First-principles data

According to r²SCAN, the (11-20) surface of RbZnP (space group P-6m2) (12.2 Å film) has a calculated band gap of 1.63 eV.
According to r²SCAN, rhombohedral AcOH (space group R-3m, rhombohedral) has a calculated band gap of 3.68 eV.
At the HSE06 level, Mg3HfTi2N6 (space group C2/m) shows a calculated band gap of 1.51 eV.
According to HSE06, a monoclinic In5AsSb4(010) slab (space group Cm, monoclinic) (4.6 Å slab) has a calculated band gap of 1.68 eV.
According to LDA, a trigonal YCu3P2(11-20) slab (space group P-3m1, trigonal) (5.9 Å slab) has a calculated band gap of 0.00 eV.
At the HSE06 level, the (100) surface of Tl5BiSe4 (space group C2/m) (8.4 Å film) shows a calculated band gap of 1.10 eV.
At the v2-sregTM level, monoclinic Cu3SeSCl2 (space group C2, monoclinic) shows a calculated band gap of 0.00 eV.
According to r2SCAN+SOC, a tetragonal V7Rh(100) slab (space group I4/mmm, tetragonal) (8.4 Å slab) has a calculated band gap of 0.00 eV.
At the HLE17 level, a cubic cesium borohydride(001) slab (space group F-43m, cubic) (10.8 Å slab) shows a calculated band gap of 7.07 eV.
According to HSE06, tetragonal KHI2 (space group I4/mcm, tetragonal) has a calculated band gap of 4.69 eV.
At the r²SCAN level, monoclinic TiNbCoSi2 (space group C2/m, monoclinic) shows a calculated band gap of 0.00 eV.
According to HSE06, a tetragonal La2Ni2Ag(101) slab (space group P4/mbm, tetragonal) (8.5 Å slab) has a calculated band gap of 0.00 eV.
At the r2SCAN+SOC level, a cubic IrRh3(111) slab (space group Pm-3m, cubic) (6.6 Å slab) shows a calculated band gap of 0.00 eV.
At the HSE06 level, the (010) surface of Zr2AlSi2 (space group C2/c) (7.8 Å film) shows a calculated band gap of 0.00 eV.
At the HSE06@PBE level, wurtzite aluminum arsenide (space group P63mc, hexagonal) shows a calculated band gap of 2.36 eV. In experiments on AlAs (phase not stated), the band gap is 2.24 eV (4 K).
At the r²SCAN level, the (010) surface of CaTa2O6 (space group C2/m) (7.6 Å film) shows a calculated band gap of 4.30 eV. When bulk CaTa2O6 (phase not stated) is measured, the band gap is 4.0 eV.
At the r²SCAN level, a zircon-type ytterbium orthovanadate(100) slab (10.5 Å slab) shows a calculated band gap of 0.44 eV. Measurements on bulk YbVO4 (I41/amd) find a band gap of 3.79 eV (optical absorption).
At the HISS+SOC level, tetragonal Zr2Pd2AlSb (space group I-42d, tetragonal) shows a calculated band gap of 0.77 eV.
At the HSE06 level, a trigonal yttrium fluoride(0001) slab (space group P-3c1, trigonal) (10.4 Å slab) shows a calculated band gap of 9.23 eV.
At the r²SCAN level, a (010) film of TiV6Mo5 (about 13 Å thick ({110} on the underlying cubic axes), with W for the outermost V) shows a calculated band gap of 0.00 eV.
At the r²SCAN level, a rhombohedral BaMgAgGa(11-20) slab (space group R3m, rhombohedral) (7.0 Å slab) shows a calculated band gap of 0.00 eV.
At the r2SCAN+SOC level, an orthorhombic CaAuAl2(001) slab (space group Cmcm, orthorhombic) (14.0 Å slab) shows a calculated band gap of 0.00 eV.
At the HSE06 level, a tetragonal FeIrPt6(100) slab (space group I4/mmm, tetragonal) (3.9 Å slab) shows a calculated band gap of 0.00 eV.
At the HSE06+D3(BJ) level, ZrTaSnSe6 (space group Cm) shows a calculated band gap of 0.00 eV.
According to optB88-vdW, Y2Pd6B (space group R-3m) has a calculated band gap of 0.00 eV.
At the HSE06 level, monoclinic LuWO4 (space group P2/c, monoclinic) shows a calculated band gap of 0.00 eV.
According to HSE06, a tetragonal B2NP(100) slab (space group P-4m2, tetragonal) (10.1 Å slab) has a calculated band gap of 0.75 eV.
At the HISS level, a slab cut parallel to the (100) plane of InGa3 (~8 Å slab cut parallel to {110} of the tetragonal parent structure, with Zn occupying the outermost Ga sites) shows a calculated band gap of 0.00 eV.
According to HSE06, a monoclinic Cd3ZnSe3Te(010) slab (space group Cm, monoclinic) (10.7 Å slab) has a calculated band gap of 2.25 eV.
According to HSEsol, tetragonal MgNb2Ir2 (space group P4/mbm, tetragonal) has a calculated band gap of 0.00 eV.
According to HSEsol, a tetragonal NaAuC2(110) slab (space group P4/mmm, tetragonal) (13.1 Å slab) has a calculated band gap of 2.26 eV.
According to HSEsol, the (11-20) surface of MnCuGa (space group P-6m2) (10.2 Å film) has a calculated band gap of 0.00 eV.